Relaxed structures from a DFT study of AlSb (F-43m) with Si on 1.56% of the Al sites (2.7×10²⁰ cm⁻³); periodic array of neutral dopants, at the undoped r2SCAN+rVV10 lattice

They can include metastable forms, forms that only their symmetry keeps from distorting, and reference structures, such as a clean host or a free molecule. Many lattices were held, and may come from another functional.

A doped cell (63 Al, 64 Sb and 1 Si atoms), relaxed in r2SCAN on the undoped crystal's lattice:
128
Lattice="0 12.3163 12.3163 12.3163 0 12.3163 12.3163 12.3163 0" pbc="T T T"
Si 0 0 0
Al 6.158 6.158 0.006
Sb 1.536 1.536 1.536
Sb 4.611 4.611 1.539
Sb 7.706 7.706 1.539
Sb 10.78 10.78 1.536
Al 6.156 3.078 3.078
Al 3.078 6.156 3.078
Al 9.238 6.16 3.078
Al 6.16 9.238 3.078
Sb 4.611 1.539 4.611
Sb 1.539 4.611 4.611
Sb 7.698 4.618 4.618
Sb 4.618 7.698 4.618
Sb 10.777 7.706 4.611
Sb 7.706 10.777 4.611
Sb 13.856 10.776 4.624
Sb 10.776 13.856 4.624
Al 6.158 0.006 6.158
Al 3.078 3.078 6.156
Al 9.238 3.078 6.16
Al 0.006 6.158 6.158
Al 6.158 6.158 6.158
Al 12.31 6.158 6.158
Al 3.078 9.238 6.16
Al 9.238 9.238 6.156
Al 15.398 9.235 6.162
Al 6.158 12.31 6.158
Al 12.316 12.316 6.164
Al 9.235 15.398 6.162
Sb 7.706 1.539 7.706
Sb 4.618 4.618 7.698
Sb 10.777 4.611 7.706
Sb 1.539 7.706 7.706
Sb 7.698 7.698 7.698
Sb 13.854 7.696 7.696
Sb 4.611 10.777 7.706
Sb 10.776 10.776 7.699
Sb 16.936 10.779 7.696
Sb 7.696 13.854 7.696
Sb 13.857 13.857 7.699
Sb 10.779 16.936 7.696
Al 6.16 3.078 9.238
Al 3.078 6.16 9.238
Al 9.238 6.156 9.238
Al 15.398 6.162 9.235
Al 6.156 9.238 9.238
Al 12.318 9.237 9.237
Al 18.47 9.235 9.235
Al 9.237 12.318 9.237
Al 15.395 12.315 9.237
Al 6.162 15.398 9.235
Al 12.315 15.395 9.237
Al 9.235 18.47 9.235
Sb 10.78 1.536 10.78
Sb 7.706 4.611 10.777
Sb 13.856 4.624 10.776
Sb 4.611 7.706 10.777
Sb 10.776 7.699 10.776
Sb 16.936 7.696 10.779
Sb 1.536 10.78 10.78
Sb 7.699 10.776 10.776
Sb 13.856 10.777 10.777
Sb 20.008 10.776 10.776
Sb 4.624 13.856 10.776
Sb 10.777 13.856 10.777
Sb 16.933 13.857 10.776
Sb 7.696 16.936 10.779
Sb 13.857 16.933 10.776
Sb 10.776 20.008 10.776
Al 6.158 6.158 12.31
Al 12.316 6.164 12.316
Al 9.237 9.237 12.318
Al 15.395 9.237 12.315
Al 6.164 12.316 12.316
Al 12.316 12.316 12.316
Al 18.469 12.316 12.316
Al 9.237 15.395 12.315
Al 15.395 15.395 12.318
Al 21.556 15.393 12.329
Al 12.316 18.469 12.316
Al 15.393 21.556 12.329
Sb 10.776 4.624 13.856
Sb 7.696 7.696 13.854
Sb 13.857 7.699 13.857
Sb 4.624 10.776 13.856
Sb 10.777 10.777 13.856
Sb 16.933 10.776 13.857
Sb 7.699 13.857 13.857
Sb 13.856 13.856 13.856
Sb 20.008 13.856 13.856
Sb 10.776 16.933 13.857
Sb 16.936 16.936 13.854
Sb 13.856 20.008 13.856
Al 9.235 6.162 15.398
Al 6.162 9.235 15.398
Al 12.315 9.237 15.395
Al 9.237 12.315 15.395
Al 15.395 12.318 15.395
Al 21.556 12.329 15.393
Al 12.318 15.395 15.395
Al 18.47 15.398 15.398
Al 24.62 15.393 15.393
Al 15.398 18.47 15.398
Al 12.329 21.556 15.393
Al 15.393 24.62 15.393
Sb 10.779 7.696 16.936
Sb 7.696 10.779 16.936
Sb 13.857 10.776 16.933
Sb 10.776 13.857 16.933
Sb 16.936 13.854 16.936
Sb 13.854 16.936 16.936
Sb 20.014 16.935 16.935
Sb 16.935 20.014 16.935
Al 9.235 9.235 18.47
Al 12.316 12.316 18.469
Al 15.398 15.398 18.47
Al 18.474 18.474 18.474
Sb 10.776 10.776 20.008
Sb 13.856 13.856 20.008
Sb 16.935 16.935 20.014
Sb 20.014 20.014 20.014
Al 15.393 12.329 21.556
Al 12.329 15.393 21.556
Al 24.62 21.556 21.556
Al 21.556 24.62 21.556
Al 15.393 15.393 24.62
Al 21.556 21.556 24.62
